DFT results

Within r2SCAN, zinc-blende MgSe (F-43m) is found to have a lattice parameter a of 5.939 Å, a volumetric mass density of 3.275 g/cc, an avg. NN distance r<sub>NN</sub> of 2.572 Å, a shortest Se–X distance (X in the first shell) of 2.572 Å and a longest Se–X distance (X = first-shell neighbor) of 2.572 Å. Experimentally, MgSe (rock salt, Fm-3m) has a density of 4.2 g/cm³.
Within LAK, GeSi<sub>3</sub> (No. 148) (+1% biaxial strain in the (0001) plane) is found to have a calculated band-gap energy of 0.0 eV.
Within r²SCAN+D3(BJ)-ATM, Cu<sub>3</sub>Sr<sub>2</sub>BaO<sub>6</sub> (No. 12) is found to have a density of states within about 0.4 eV of the Fermi energy of 0.189 states/eV per atom and an excess enthalpy over a mechanical mixture of P4/mmm SrCuO<sub>2</sub> and P4/mmm BaCuO<sub>2</sub> of 15.08 meV atom⁻¹.
Within MS2, Tl<sub>2</sub>MgSe<sub>4</sub> (No. 111) is found to have a hole conductivity effective mass (directional harmonic mean) of 0.252 m0.
Al2BP3 (P3m1) (+1% uniaxial strain along [0001]) was studied in evGW0@r²SCAN, where its calculated E<sub>g</sub> (direct) equals 2.389 eV.
Mg2SnGeAs4 (I-4) was studied in PBEsol (remark: without LO-TO splitting), where its top zone-centre optical mode equals 291 cm-1.
Within HSE06+BSE, CN (No. 58) (+1% biaxial strain in the (010) plane, other dimensions held) is found to have a refractive index n at 589 nm with electron-hole interaction of 2.301. In experiments on CN (Pbca), the refractive index is 1.462 (film, at 670 nm, 100 K, two-laser interferometry).
SrO<sub>2</sub> (No. 15) (-2.25% biaxial strain in the (001) plane) was studied in PET-OMat-S (machine-learned potential), where its total energy per atom referenced to zero strain equals 6.135 meV atom⁻¹ and its avg. in-plane stress (+ = tension) equals -2.835 GPa.